calcium scandium oxide (Fd-3m) by r2SCAN -> average volume per atom 13.3 Å^3/atom; vs experimental value: CaSc2O4 (Pnma): volume 11.80 Å³/atom (diffraction)